1. CuAu-ordered copper aluminium disulphide: r2SCAN meta-GGA bulk modulus 90 GPa [expt.: CuAlS2 (I-42d): bulk modulus 99 GPa (300 K, X-ray diffraction under pressure)]
2. AlCaSrGeO6 (space group F-43m): r2SCAN+rVV10 volume 10.6 Å³/atom
3. Nb2LaB6 (space group Cmmm): r2SCAN meta-GGA magnetic moment 0.00 μB/atom
4. Ba3ScN3 (space group Cmce): r2SCAN meta-GGA magnetic moment 0.00 μB/atom
5. LiMg2BTe4 (space group I-42m): B3LYP static dielectric constant 8.0
6. PdCa8 (space group Fm-3m): r2SCAN meta-GGA least plasma energy over polarisations 3.44 eV, ratio of the second-greatest to the greatest of the three principal plasma energies 1, share of sunlight that a flat surface absorbs 25 %, transmittance of daylight through a film 10 nm thick 65 %, plasmonic quality −ε1/ε2 at 633 nm 2.14, reflectance at 633 nm 78 %
7. AlIrSi6 (space group R-3): HSE06 hybrid DFT calculated band gap 0.91 eV
8. CsAlO2 (space group C2/c): r2SCAN meta-GGA calculated band gap 4.54 eV
9. calcium scandium oxide (CaSc2O4) (space group Pnma): r2SCAN meta-GGA electronic permittivity by r2SCAN 4.21
10. AlGaTlI3 (space group P2_1/m): r2SCAN+rVV10 volume 34.1 Å³/atom
11. TcNbS4 (space group Pmma), temperature: 300: r2SCAN+rVV10 lattice thermal conductivity along c at 300 K by the Boltzmann equation in r2SCAN 68.10 W/(m K)
12. RhNi3NaCs2Te6 (space group R-3m), temperature: 300, bands: hse06, doping: 19: Boltzmann transport at a constant relaxation time (r2SCAN's bands fitted to HSE06's, with spin-orbit coupling) Seebeck coefficient with 10¹⁹ electrons per cm³ at 300 K from the bands alone -401 μV/K, conductivity mass with 10¹⁹ electrons per cm³ at 300 K 0.84 mₑ, complexity factor with 10¹⁹ electrons per cm³ at 300 K 4.4, peak power factor with electrons at 300 K for 10 fs 16.0 μW/(cm K²), peak power factor with electrons at 300 K for 10 fs along the best axis 19.9 μW/(cm K²), ratio of the best axis's peak power factor with electrons at 300 K to the worst axis's at that doping 2.4